Simulation summary

Calculations on neutral v_Ag in Ag₃Te (Pm3̄m, cubic) (in the silver-rich limit, using a cell of 32 atoms) with rev-vdW-DF2 (remark: doubtful: it includes the strain energy of another functional's geometry) yield a defect formation energy of 0.01 eV. With PBEsol, we obtain for Cd_Mg in MgMoRh₂ (P4/mmm, tetragonal) (1 out of 8) a density of states within about 0.4 eV of the Fermi level of 0.664 states/eV per atom. With HSE06+D3(BJ), we obtain for InGa5Te3Se3 (Cm) a calculated band gap of 1.69 eV. With r2SCAN, we obtain for VMoN2 (P-6m2) a lattice constant a of 2.808 Å and a lattice constant c of 5.449 Å. With r²SCAN+D3(BJ), we obtain for delafossite CuGaO2 (R-3m) a calculated widest gap near the Fermi level of 1.233 eV and a calculated gap between filled and empty levels of 1.233 eV. Measurements on CuGaO2 (R-3m) find a band gap of 2.55 eV (powder, optical absorption). Calculations on CrIr₄Ru (Amm2, orthorhombic) with LDA (remark: doubtful: it includes the strain energy of another functional's geometry) yield an energy of mixing from CrRu5 and CrIr5 in the Amm2 structure of -60.95 meV/atom. Calculations on neutral v_Pb (next to 1 S, 4 Se and 1 Te) in Pb₄S₂SeTe (Pm, monoclinic) (32-atom host supercell) with optB88-vdW yield a calculated widest gap near the Fermi level of 0.692 eV and a calculated gap between filled and empty levels of 0.000 eV. With r2SCAN, we obtain for BiSb3V4O16 (P2) a volume of 13.2 Å³ per atom.